Simulation summary

r²SCAN run on La2CBr2 (R-3m) finished: E_form = -1.40 eV/atom
r²SCAN+D4 run on Cu3Si2Te2O13 (P2/m) (remark: the magnetic order is undecided) finished: magnetic moment per atom = 0.00 μB per atom
HSE run on NaYBeS3 (Cmcm) finished: calculated smallest direct band-gap energy E_g,dir = 3.57 eV, density = 2.83 g cm⁻³, signed distance to the hull of all other phases (positive above) = 100 meV per atom
GGA-PBE run on MnFe4CoSi4 (Cm) finished: calculated band gap = 0.00 eV
r²SCAN+rVV10 run on UO2(OH)2·H2O (Cm) finished: E_form = -1.88 eV/atom; vs measured: UO3(H2O)2 (phase not stated): formation enthalpy -446.2 kcal/mol (298 K)
HSE run on TiNF (Pbcm) finished: calculated band gap = 2.10 eV
r²SCAN run on UCrC2 (Pnma) finished: maximum magnetic moment on an individual atom = 1.49 Bohr magnetons, J_s = 0.00 T, modulus of the electron spin polarization P(E_F) = 0.0 %, FM stabilisation energy against the most favourable competing order = -56 meV per magnetic atom
r²SCAN+rVV10 run on Ta3NbSiTe4 (Pbam) finished: magnetic moment per atom = 0.00 μB per atom
r²SCAN run on ordered SrTe0.5S0.5 (R-3m) finished: E_form = -2.21 eV/atom
r²SCAN run on Ba2AuAs (R-3m) finished: E_form = -1.10 eV/atom
r²SCAN run on LiCu(CN)2 (P3m1) finished: E_form = 0.01 eV/atom
r²SCAN run on YMgB4 (Cmmm) finished: E_form = -0.46 eV/atom
r²SCAN run on LaAuO2 (Pbcm) finished: E_form = -2.30 eV/atom
r²SCAN run on MnAs (I4/mmm) finished: mean atomic volume = 23.4 Å³/atom; vs measured: MnAs (Pnma): volume 16.73 Å³/atom (diffraction)
r²SCAN run on Ca3As4 (P21/c) finished: E_form = -1.09 eV/atom
HSE run on LuBiO2Cl2 (Amm2) finished: calculated band gap = 3.49 eV